orthorhombic mercury monoxide by evGW0@r2SCAN => calculated band-gap energy 2.87 eV [experiment: band gap 1.9 eV (powder)]
anti-ThCr2Si2-type La2BiO2, +3.38% shear strain between [001] and [100] by GGA-PBEsol => calculated band-gap energy 0.00 eV
Ti4N3 (#65), -0.75% uniaxial strain along [010] by HSE => calculated band-gap energy 0.00 eV
ZnPd2Si2 (#12) by DFT-LDA => calculated band-gap energy 0.00 eV
ZnCdAl2I8 (P1) by DD-r2SCANH => calculated band-gap energy 4.13 eV
SnGeSi8 (#8) by DD-r2SCANH => calculated band-gap energy 0.87 eV
rock-salt HgSe (Fm-3m) by r²SCAN => calculated band-gap energy 0.00 eV [experiment: HgSe (F-43m): band gap 0.0 eV (zero-gap material)]
Hf4CuZn (#123) by GGA-PBEsol => calculated band-gap energy 0.00 eV
CsKTe (#216) by r2SCANh => calculated band-gap energy 2.73 eV
Nb3CoAl3Ga2 (#189) by DFT-LDA => calculated band-gap energy 0.00 eV
ZrPd2 (#69) by DFT-LDA => calculated band-gap energy 0.00 eV
cubic perovskite strontium metasilicate, -1.6% uniaxial strain along [110] by GGA-PBEsol => calculated band-gap energy 2.96 eV
Mo3SiGe5 (#5) by HISS => calculated band-gap energy 0.49 eV
Y2CS (#160), -0.75% biaxial strain in the (11-20) plane by r²SCAN => calculated band-gap energy 0.63 eV
HfGaZn (#74) by r2SCAN+SOC => calculated band-gap energy 0.00 eV
KIrTe2 (#194) by HSE => calculated band-gap energy 1.43 eV